Q: What does r2SCAN give for V₃B₂ [P4/mbm, No. 127] (+0.8% biaxial strain in the (001) plane)?
A: The refractive index at 589 nm is 3.614 and the refractive index at 193 nm is 1.796.

Q: What does PBEsol give for NaMg₂InSe₄ [C2, No. 5]?
A: The energy relative to the I-42m order is 12.36 meV/atom.

Q: What does PBEsol give for La2Er2In2O [I4/mmm]?
A: The density is 7.781 g/cm³, the mean distance to the nearest neighbour is 2.707 Å, the lattice constant a is 4.713 Å, the lattice constant c is 16.49 Å and the mean distance from the Er site to its 2 nearest neighbours is 2.356 Å.

Q: What does PBEsol give for a 2D sheet of ordered Sb₂S₀.₅Se₀.₅Te₂ (-1% uniaxial strain along a shortest lattice vector) (remark: doubtful)?
A: The electron affinity is 4.06 eV.

Q: What does HSE06 give for KAu₂P [I4̄2d, No. 122] (-0.75% biaxial strain in the (001) plane) (remark: doubtful)?
A: The volume is 31.4 Å³/atom.

Task: estimate the rev-vdW-DF2 result for ordered Ti₀.₂₅Zr₀.₇₅Se₁.₅Te₀.₅ [P3m1, No. 156] (at 4.5 GPa).
Answer: density of states within about 0.4 eV of the Fermi level 0.319 states/eV per atom

Task: estimate the optPBE-vdW result for lead zirconate (PbZrO₃) [Pbam, No. 55] (remark: doubtful).
Answer: hole mass (harmonic mean over directions) 0.728 m_e

Task: estimate the WC result for Hg₅ZnSe₅Te [Pmm2, No. 25] (remark: doubtful: it includes the strain energy of another functional's geometry).
Answer: formation energy -0.25 eV/atom

Q: What does r2SCAN give for In₂NAs [R3m, No. 160] (remark: doubtful)?
A: The mean Fermi velocity is 3.851 10⁵ m/s.

Task: estimate the r2SCAN result for Ti2MoCu [Fm-3m].
Answer: density 7.096 g/cm³, mean distance to the nearest neighbour 2.687 Å, lattice constant a 6.205 Å and mean distance from the Cu site to its 8 nearest neighbours 2.687 Å

Task: estimate the r2SCAN result for Hg₆S₂SeTe₃ [C2/m, No. 12].
Answer: volume 25.2 Å³/atom

Q: What does LDA give for La₂Sc₄As₂S [Cm, No. 8]?
A: The density of states within about 0.2 eV of the Fermi level is 0.997 states/eV per atom.

Task: estimate the HSE06 result for Hf₆SnBi₂ [P6̄2m, No. 189] (+3% uniaxial strain along [0001]).
Answer: theoretical band gap 0.00 eV

Task: estimate the r2SCAN result for ordered Mg₀.₂Zn₀.₈S₀.₆Se₀.₄ [Imm2, No. 44].
Answer: formation energy -1.05 eV/atom

Task: estimate the SevenNet-0 (machine-learned potential) result for Cr₇Ir [P4/mmm, No. 123].
Answer: lowest optical phonon at the zone centre (negative if imaginary) 53.77 cm⁻¹

Q: What does BEEF-vdW give for CeIr3 [R-3m]?
A: The volume is 18.3 Å³/atom.
In experiments on it, the volume is 17.65 Å³/atom (diffraction).

Task: estimate the r2SCAN result for Ti2NbPt [Ama2].
Answer: density 9.778 g/cm³, mean distance to the nearest neighbour 2.602 Å, lattice constant a 5.091 Å, lattice constant b 7.161 Å, lattice constant c 7.150 Å and mean distance from the Nb site to its 14 nearest neighbours 2.951 Å

Q: What does PBEsol give for Y₄IrO₃ [Cmmm, No. 65]?
A: The formation energy is -2.17 eV/atom.

Task: estimate the r2SCAN result for GdRhGa [C2/m, No. 12].
Answer: theoretical band gap 0.00 eV

Q: What does PBEsol give for FeZn₆ [Fm3̄m, No. 225]?
A: The transverse speed of sound in a polycrystal is 2.638 km/s and the elastic Debye temperature is 363.2 K.

Task: estimate the HSE06 result for Sr2Fe2BiSbN [Cm].
Answer: theoretical band gap 0.00 eV

Task: estimate the PBEsol result for Ba₆Ni₅O₁₅ [R32, No. 155] (at 9 GPa).
Answer: largest spin moment on one atom 1.459 μB

Task: estimate the r²SCAN+D3(BJ) result for ordered SbGaSe₁.₅Te₁.₅ [P2/m, No. 10] (+3.6% shear strain between [010] and [100]).
Answer: theoretical band gap 0.00 eV

Q: What does r2SCAN give for Ag2CuPS4 [Ama2]?
A: The energy relative to the I-4 order is 13.23 meV/atom.

Q: What does PBEsol give for CuSn₂Te₃ [Immm, No. 71]?
A: The formation energy is -0.14 eV/atom.

Task: estimate the LDA result for Mo4AuGeC2 [P-6m2] (-1.6% uniaxial strain along [11-20]).
Answer: density of states within about 0.2 eV of the Fermi level 0.571 states/eV per atom

Task: estimate the PET-MAD-S 1.6 (machine-learned potential) result for Hf₃GeN [Cmcm, No. 63] (+1.6% biaxial strain in the (100) plane).
Answer: volume 16.4 Å³/atom

Task: estimate the PBEsol result for barium orthosilicate (Ba₂SiO₄) [P2₁/m, No. 11] (-1.2% biaxial strain in the (100) plane) (remark: doubtful: two programs disagree under PBEsol).
Answer: hole mass (harmonic mean over directions) 5.452 m_e

Task: estimate the WC result for niobium monoselenide (NbSe) [P6₃/mmc, No. 194].
Answer: density of states within about 0.2 eV of the Fermi level 0.774 states/eV per atom and mean Fermi velocity 4.746 10⁵ m/s

Task: estimate the r2SCAN result for FePtF₆ [P3̄1c, No. 163].
Answer: magnetic moment 0.50 μB/atom

Q: What does r²SCAN-L give for C15 ZrCo2 [Fd-3m] (+0.5% biaxial strain in the (001) plane)?
A: The volume is 13.5 Å³/atom.
Experiment gives unstrained ZrCo2 (Fd-3m) a volume of 13.89 Å³/atom (diffraction).

Q: What does r2SCAN give for Co₆PtNi [Pmm2, No. 25]?
A: The lattice constant a is 2.570 Å, the lattice constant b is 8.173 Å, the lattice constant c is 4.341 Å, the density is 11.06 g/cm³ and the mean distance to the nearest neighbour is 2.461 Å.